Calculated properties

PBEsol+DMFT gives C11b MoGe2 a largest lasting moment of a d shell in the paramagnet of 0.037 μB, a largest instantaneous moment of a d shell of 1.712 μB and a mass enhancement of the quasiparticles of 1.069.
rev-vdW-DF2 predicts that EuBr3 (Cmcm) has a volume of 29 Å³ per atom.
GGA-PBEsol predicts that BaPdBi2 (Cmcm) has a density of states within about 0.2 eV of the Fermi level of 0.347 states/eV per atom, a shear modulus (Hill average) of 20.20 GPa, a Young's modulus (Hill average) of 54.00 GPa, a Poisson's ratio (Hill average) of 0.337, a longitudinal speed of sound in a polycrystal of 2.994 km/s and a transverse speed of sound in a polycrystal of 1.486 km/s.
GGA-PBEsol predicts that tetragonal AlLiS2 (I-42d) has a lowest optical phonon at the zone centre (negative if imaginary) of 124.2 cm⁻¹.
LDA predicts that tetragonal CoIr7 (I4/mmm) has a density of states within about 0.4 eV of the Fermi level of 1.101 states/eV per atom and a largest spin moment on one atom of 0.970 μB.
rev-vdW-DF2 gives orthorhombic W2VSi6 (Immm) (at 8 GPa) a calculated band gap of 0.0 eV.
r2SCAN-L gives monoclinic GaRe2C (C2/m) a density of states within about 0.2 eV of the Fermi level of 0.547 states/eV per atom.
When unstrained Mn2UGe2 (I4/mmm) is measured, the volume is 17.12 Å³/atom (diffraction). GGA-PBEsol predicts that tetragonal Mn2UGe2 (I4/mmm) (+3.6% biaxial strain in the (001) plane) has a volume of 16 Å³ per atom.
GFN1-xTB (tight binding) predicts that AgCu8 (P-31m) (+0.5% uniaxial strain along [1-100]) has an energy relative to the unstrained cell of 0.099 meV/atom and a uniaxial stress, positive in tension of 0.306 GPa.
Experiment gives unstrained HgO (Pnma) a volume of 16.07 Å³/atom (diffraction). LDA gives montroydite (HgO) (-0.8% biaxial strain in the (010) plane) (remark: doubtful: it relaxed to a cell whose proportions differ from the given one's by over 8%) a volume of 14 Å³ per atom.
PET-OMat-S (machine-learned potential) predicts that Hf3Ni2Si3Ge (Cm) has a volume of 15 Å³ per atom.
Stillinger-Weber (force field) gives trigonal HgCd7Se7Te (P3m1) a lowest optical phonon at the zone centre (negative if imaginary) of 23.11 cm⁻¹.